When WAg2Cu (P4/mmm) is calculated with EAM (force field), the atomic volume is 16.2 Å³ per atom. We ran HSE12s on Rb2KAu3Bi2 (R-3m) and found that its atomic volume is 34.8 Å³ per atom. Measurements on unstrained Ba3SrTa2O9 (P63/mmc) find a volume of 16.34 Å³/atom (diffraction). We ran PET-OMat-S (machine-learned potential) on Ba3SrTa2O9 (P-3m1) (+1% biaxial strain in the (0001) plane) and found that its atomic volume is 16.2 Å³ per atom. When ordered PbS0.6Se0.4 (Immm) is calculated with DFT (PBEsol), the atomic volume is 26.8 Å³ per atom.